Simulation summary

compound	space group	system	functional	volume [Å³/atom]	experiment
Mg4SO3	Amm2	-	GGA-PBEsol	14.7	-
HfTe4Ti	P2/m	at a pressure of 1.5 GPa	optB88-vdW	28.8	-
O2Se	P42/mbc	-	r²SCAN+D3(BJ)	14.7	volume = 14.75 Å³/atom (286 K, diffraction)
Al2CaMgPd2	P-3m1	-	PET-OMAD-S (machine-learned potential)	19.0	-